| Formula | Symmetry | System | Theory | Bulk modulus B0 [GPa] | experimental value |
|---|---|---|---|---|---|
| CuSiSO2 | Pmc2_1 | - | r²SCAN+D3(BJ) | 38 | - |
| NiAu2Zn | P4/mmm | - | DFT (PBEsol) | 172 | - |
| ZrAgAl | P-6m2 | - | SOGGA | 120 | - |
| NaAg2ScCl6 | R3 | - | PET-OMat-S (machine-learned potential) | 27 | - |
| KHg2InSe4 | I222 | - | HSE06 hybrid DFT | 15 | - |
| AgHg2BS4 | I-4 | - | DFT (PBEsol) | 76 | - |
| rocksalt LaSe | - | - | r2SCAN meta-GGA | 73 | bulk modulus = 74 GPa (powder, synchrotron X-ray diffraction in a diamond anvil cell) |
| Nb4Mo3Pt | Pmmm | - | DFT (PBEsol) | 236 | - |
| LaAgAu3In | R3m | - | DFT (PBEsol) | 110 | - |
| SrRh3Zn2 | P6/mmm | - | DFT (PBEsol) | 132 | - |
| Co2HfSi2 | I4/mmm | at a pressure of 4 GPa | DFT (PBEsol) | 224 | - |
| Rb2InBi | Cmcm | - | DFT (PBEsol) | 12 | - |
| TlInSeBr6 | I-4 | - | DFT (PBEsol) | 19 | - |
| Ti3W3Si4 | Amm2 | - | DFT (PBEsol) | 211 | - |
| VW2NbSi8 | P4/mmm | - | DFT (PBEsol) | 207 | - |
| Ba2InAuAs2 | P-6m2 | - | SevenNet-0 (machine-learned potential) | 33 | - |
| TiNb3CN3 | Pm-3m | - | DFT (PBEsol) | 322 | - |
| B2NP | Pmn21 | - | PET-OMAD-S (machine-learned potential) | 220 | - |
| HfTiAuCu | P4mm | - | DFT (PBEsol) | 152 | - |
| NbRuNiCu | Pmmm | - | HSE06 hybrid DFT | 228 | - |
| CuSiP2 | P-4m2 | - | DFT-LDA | 110 | - |
| TiCu4 | I4/m | - | DFT (PBEsol) | 163 | - |
| LaFBrI | R3m | - | rVV10 | 30 | - |
| PbSi2Ge3 | Imm2 | - | PET-OMAD-S (machine-learned potential) | 59 | - |